Computed values

monoclinic Ta3TiC4 in C2/m, #12 by PET-OMat-S (machine-learned potential) → average volume per atom 11.0 Å^3/atom
LaVO3 in Pnma, spins ferromagnetic by PBE → net spin moment 0.40 μB per atom
rhombohedral ordered AlP0.5As0.5 in R3m, #160 by PET-OMat-S (machine-learned potential) → enthalpy of formation -0.55 eV atom⁻¹
NiCu2Al in P2/m by LDA → electronic density of states near the Fermi level (within about 0.2 eV) 0.430 states/eV per atom, mean Fermi velocity ⟨vF⟩ 5.524 10⁵ m/s
trigonal GaGe2InTe5 in P3m1, #156, on the lattice of ScGe2InTe5 by optB86b-vdW → electronic density of states near the Fermi level (within about 0.2 eV) 0.336 states/eV per atom
alpha-CsCl in Pm-3m by PBE → computed minimum direct band gap 5.035 eV [measured: band gap = 8.3 eV]
hexagonal EuNiAs in P63/mmc, #194 by PBE+U → length of lattice vector a 4.072 Å, unit-cell parameter c 17.75 Å
Rb3Cr2O2F7 in C2/c by PBE+U → net spin moment 0.29 μB per atom